At the PET-OMAD-S (machine-learned potential) level, tetragonal potassium tetrafluoroaurate(III) in I4/mcm (remark: without LO-TO splitting) shows an ω_max(Γ) of 577 cm^-1.

According to PBEsol, rock-salt tantalum(IV) carbide ((001) in-plane biaxial strain of +0.5%) (remark: without LO-TO splitting) has an ω_max(Γ) of 568 cm^-1.

At the PBEsol level, orthorhombic C1 Mo1 N2 Ta2 in Amm2 (remark: without LO-TO splitting) shows an ω_max(Γ) of 766 cm^-1.

At the PBE+D3(BJ) level, tetragonal ordered Cd₀.₅Zn₀.₅S in P-4m2 ((001) in-plane biaxial strain of -1.2%) (remark: without LO-TO splitting) shows an ω_max(Γ) of 313 cm^-1.

At the PBEsol level, zinc-blende ZnS in F-43m (remark: without LO-TO splitting) shows an ω_max(Γ) of 282 cm^-1. As measured, it has a highest zone-centre phonon of 278 cm⁻¹ (at 16 K, by Raman scattering).

At the PET-OMat-S (machine-learned potential) level, Ni2AgSi in Fm-3m (remark: without LO-TO splitting) shows an ω_max(Γ) of 236 cm^-1.

According to PBEsol, rock-salt NaBr in Fm-3m (remark: without LO-TO splitting) has an ω_max(Γ) of 138 cm^-1. Measurements on NaBr (Fm-3m) find a highest zone-centre phonon of 135 cm⁻¹ (film, far-infrared transmission).

At the r2SCAN level, trigonal Ta1 W2 in P-3m1 (remark: without LO-TO splitting) shows an ω_max(Γ) of 193 cm^-1.